According to PBE0+SOC, Ba3HfZrSnO9 in P3m1 has a calculated energy gap of 6.40 eV.
According to HSE06 hybrid DFT, Co4Ca2B4ON in Cmmm has a transverse elastic wave velocity in the polycrystal of 4.080 km s⁻¹ and an elastic Debye temperature θD of 627.9 K.
According to HSE06 hybrid DFT, Sn4Ir4CuZn in C2/m has a density of states within about 0.4 eV of the Fermi energy of 0.353 states/eV per atom and an enthalpy of mixing ΔH_mix from the P-3m1 end members ZnIr2Sn2 and CuIr2Sn2 of -2.443 meV/atom.
At the DFT (PBEsol) level, CoCuS2 in P2_1/m shows a bulk modulus of 118 GPa.
At the HSE06 hybrid DFT level, AlRhPd2 in P4/mmm shows a calculated energy gap of 0.00 eV.
At the PET-OMAD-S (machine-learned potential) level, VTiHfSi6 in Cm (remark: doubtful: it relaxed to a cell whose proportions differ from the given one's by over 8%; without LO-TO splitting) shows an ω_max(Γ) of 354 cm^-1.
At the PET-MAD-S 1.6 (machine-learned potential) level, SnHgAg2S4 in I-42m shows a volume per atom of 24.8 Å³/atom.
At the PET-OMAD-S (machine-learned potential) level, Al3InSc2N6 in P-3m1 shows a volume per atom of 9.9 Å³/atom.
According to M06-SX, TlYSe2 in R-3m has a calculated energy gap of 1.79 eV.
According to r2SCAN meta-GGA, Au2Ti in I4/mmm (uniaxially strained by +0.8% along [100]) has a volume per atom of 16.9 Å³/atom. In experiments on unstrained Au2Ti (I4/mmm), the volume is 16.74 Å³/atom (diffraction).
According to r2SCAN meta-GGA, MgBa2O3 in Immm has a formation energy of -2.58 eV/atom.
At the r2SCAN meta-GGA level, TaW3 in Immm shows a formation energy of -0.09 eV/atom.
At the HSE06 hybrid DFT level, ordered Zn0.25Cd0.75Se0.25Te0.75 in R3m shows a volume per atom of 32.2 Å³/atom.
At the DFT (PBEsol) level, BiInRb2Cl6 in R3 shows a static k value of 15.6.
At the HISS level, AuCs2H5 in I4mm shows a calculated energy gap of 2.59 eV.
At the r2SCAN meta-GGA level, Mg2B2C in C2/m shows a bulk modulus of 78 GPa.
According to r2SCAN meta-GGA, Sr2Ta2O7 (strontium pyrotantalate) in Cmcm (+2.25% [100]/[001] shear strain) has an average nearest-neighbor distance of 2.040 angstrom, a shortest Sr–neighbor distance in the first coordination shell of 2.463 angstrom and a maximum first-shell Sr–neighbour separation r_max of 2.863 angstrom.
At the AM05 level, WC-type niobium nitride in P-6m2 (uniaxially strained by -1% along [11-20]) shows a density of states within about 0.2 eV of the Fermi energy of 0.121 states/eV per atom, a strain energy per atom of 1.707 meV/atom and a uniaxial stress (+ tensile, − compressive) of -5.390 GPa.
According to DFT (PBEsol), Ca2N2F in C2/c (remark: without LO-TO splitting) has an ω_max(Γ) of 1270 cm^-1.
At the SOGGA level, BiSb3S4O4 in Amm2 shows a volume per atom of 17.2 Å³/atom.
At the HSE06 hybrid DFT level, V3Mo2 in R-3m (at 12 GPa) shows a lowest optical phonon frequency at Γ (imaginary shown as negative) of 221.5 cm^-1.
At the r2SCAN meta-GGA level, LiAlTe2O8 in C2/m shows an average Te-site bond length (4 nearest neighbors) of 1.822 angstrom.
At the DFT (PBEsol) level, Mo3TaTi2 in P2/m shows a density of states within about 0.2 eV of the Fermi energy of 1.165 states/eV per atom, a G_Hill of 55.78 GPa, an E_VRH of 153.4 GPa, a Drude plasma energy ħω_p averaged over directions of 6.223 eV, a bulk resistivity × MFP, directional mean of 6.277 10⁻¹⁶ Ω m² and a Hill-averaged Poisson ratio of 0.376.
According to HSE06 hybrid DFT, LaCuGa2Al4 in P4/mmm has a lowest optical phonon frequency at Γ (imaginary shown as negative) of 76.00 cm^-1.
At the DFT (PBEsol) level, ordered ZnSnS1.5Se0.5 in Cm shows an electron effective mass of 0.45 mₑ.
At the PET-OMAD-S (machine-learned potential) level, CdP2 (cadmium diphosphide) in I4_122 shows a bulk modulus of 51 GPa.
At the DFT (PBEsol) level, Bi2OSe2 in Cmc2_1 shows a lowest optical phonon frequency at Γ (imaginary shown as negative) of 37.25 cm^-1.
At the PET-MAD-S 1.6 (machine-learned potential) level, In2CsFrS4 in C2 shows a G_Hill of 7.24 GPa, an E_VRH of 18.77 GPa, a highest zone-center phonon frequency of the computed cell of 344.1 cm^-1, an enthalpy of mixing ΔH_mix from the C2/c end members FrInS2 and CsInS2 of -3.975 meV/atom, a Hill-averaged Poisson ratio of 0.296 and a speed of sound (longitudinal, polycrystalline) of 2.450 km s⁻¹.
At the r2SCAN meta-GGA level, Ta2Te3Se in P-3m1 shows a density of states within about 0.4 eV of the Fermi energy of 0.510 states/eV per atom.
According to TASK, Sc4CdP4S in R3m has a harmonic average of the effective mass of holes over crystal directions of 2.652 mₑ.
At the PBEsol+DMFT level, CaRh2Sn2 in Fmmm shows a maximum dynamically screened moment of a d shell in the paramagnetic state of 0.039 Bohr magnetons, a largest unscreened (instantaneous) d-shell local moment of 1.136 Bohr magnetons and a quasiparticle mass enhancement 1/Z of 1.068.
According to r2SCAN meta-GGA, ordered CuAlS0.5Te1.5 in C2 has a calculated energy gap of 1.44 eV.